Simulation summary

- OsSbTe (space group P2$_{1}$/c, monoclinic), (100)-oriented surface, 12.1 Å film: HSE03 calculated smallest direct gap 0.521 eV
- cubic Mg$_{2}$Ge, (110)-oriented surface, 6.7 Å film: HISS calculated smallest direct gap 0.331 eV [lab value: bulk Mg2Ge (antifluorite, Fm-3m): smallest direct gap 1.64 eV (E0 transition at k = 0, tentative assignment, electroreflectance)]
- magnesium zinc telluride MgZn$_{2}$Te$_{3}$ (space group I$\bar{4}$m2, tetragonal), (100)-oriented surface, 10.9 Å film: HSE06 calculated smallest direct gap 2.699 eV
- magnesium silver indium selenide Mg$_{2}$AgInSe$_{4}$ (space group Cm, monoclinic), (010)-oriented surface, 10.6 Å film: HSE06 calculated smallest direct gap 1.950 eV
- SrInP (space group Pnma), (100) surface, 3.7 Å film: HSE06 calculated smallest direct gap 0.893 eV
- Na2ThF6 (space group P-31m): HSE06 calculated smallest direct gap 8.936 eV
- ordered Cd$_{0.2}$Zn$_{0.8}$S (space group Imm2, orthorhombic), (100)-oriented surface, 7.7 Å film: HSE06 calculated smallest direct gap 3.336 eV [lab value: Cd0.2Zn0.8S (alloy, F-43m): band gap 3.25 eV (film, 190 nm, optical absorption)]
- silver copper aluminum selenide AgCuAl$_{2}$Se$_{4}$ (space group I$\bar{4}$2m, tetragonal), (100)-oriented surface, 11.2 Å film: HISS+SOC calculated smallest direct gap 1.855 eV
- CaHfS3 (space group Pnma), (100) surface, 13.9 Å film: HSE06 calculated smallest direct gap 2.803 eV
- InAsF$_{6}$ (space group R$\bar{3}$, rhombohedral), (11$\bar{2}$0)-oriented surface, 11.4 Å film: HSE06 calculated smallest direct gap 5.416 eV
- MgSnGe2O6 (space group C2/c): r2SCAN calculated smallest direct gap 2.518 eV
- MgZn$_{3}$SeTe$_{3}$ (space group Cm, monoclinic): HISS calculated smallest direct gap 2.240 eV, hole mass (harmonic mean over directions) 0.324 m_e